Simulation summary

| Compound | Space group | System | Theory | Remark | Result | measured |
|---|---|---|---|---|---|---|
| BeCd2HgSe4 | Pm | - | GGA-PBE | - | density 5.904 g/cm³; mean distance to the nearest neighbour 2.468 Å; lattice constant a 6.018 Å; lattice constant b 4.167 Å; lattice constant c 8.415 Å; β of the conventional cell 90.03 ° | - |
| In2GaAlO6 | P-6m2 | uniaxial strain ∥ [0001]: +3% | HSE06@PBE | - | calculated band gap 3.1 eV | - |
| GaBNAs | P-6m2 | - | PET-OMat-S+D3(BJ) (machine-learned potential) | - | volume 17 Å³/atom | - |
| spinel CuCr2Se4 | - | uniaxial strain ∥ [001]: +1.6% | GGA-PBEsol | - | volume 19 Å³/atom | unstrained CuCr2Se4 (Fd-3m): volume 19.72 Å³/atom (293 K, diffraction) |
| full-Heusler Ni2MnSn | - | -0.8% (111) biaxial strain | BLYP | - | density of states within about 0.2 eV of the Fermi level 0.651 states/eV per atom; mean Fermi velocity 4.374 10⁵ m/s; spin polarisation near the Fermi level -29.88 %; largest spin moment on one atom 3.524 μB | - |
| Mn5Fe5Si2C2 | Cmcm | - | GGA-PBE | - | largest spin moment on one atom 2.290 μB | - |
| VHI | P63/mmc | - | LDA | - | density of states within about 0.2 eV of the Fermi level 1.252 states/eV per atom; spin polarisation near the Fermi level 100 %; largest spin moment on one atom 2.544 μB | - |
| ordered W0.5Mo0.5Te2 | P2_1/m | - | LDA | doubtful: it includes the strain energy of another functional's geometry | energy of formation -0.1 eV/atom | - |
| NaLuAl4 | Pm | - | GGA-PBEsol | - | density 4.223 g/cm³; mean distance to the nearest neighbour 2.849 Å; lattice constant a 4.840 Å; lattice constant b 3.326 Å; lattice constant c 7.846 Å; β of the conventional cell 107.8 ° | - |
| TiNb3O8 | Immm | - | LDA | - | density of states within about 0.4 eV of the Fermi level 0.521 states/eV per atom | - |
| PtBiSb | R3 | -1% biaxial strain in the (0001) plane | PET-MAD-S 1.6 (machine-learned potential) | - | volume 24 Å³/atom | - |
| AlInGa2Sb4 | Pm | +0.8% biaxial strain in the (001) plane | GGA-PBEsol | - | calculated band gap 0.0 eV | - |
| MnSe | P6_3/mmc | +3.6% (11-20) biaxial strain | GGA-PBE | not the ground state | density of states within about 0.2 eV of the Fermi level 0.665 states/eV per atom; mean Fermi velocity 3.958 10⁵ m/s; spin polarisation near the Fermi level 1.48 %; largest spin moment on one atom 3.817 μB | - |
| NbRuCo2 | P4/mmm | - | r²SCAN | - | density of states within about 0.2 eV of the Fermi level 0.891 states/eV per atom; mean Fermi velocity 3.586 10⁵ m/s | - |
| Mn2PCl | Cm | - | GGA-PBEsol | - | lattice constant a 5.103 Å; lattice constant b 2.956 Å; lattice constant c 7.625 Å; density 5.090 g/cm³; mean distance to the nearest neighbour 2.237 Å; β of the conventional cell 90.99 ° | - |
| Pb2SnTiO6 | R3m | - | GGA-PBE | - | hole mass (harmonic mean over directions) 0.873 m_e | - |